MgGeF6·6H2O (P21/c): calculated and measured properties

Volume
- calculated, r2SCAN+rVV10: 9.68 Å³/atom
- expt.: 10.17 Å³/atom (diffraction)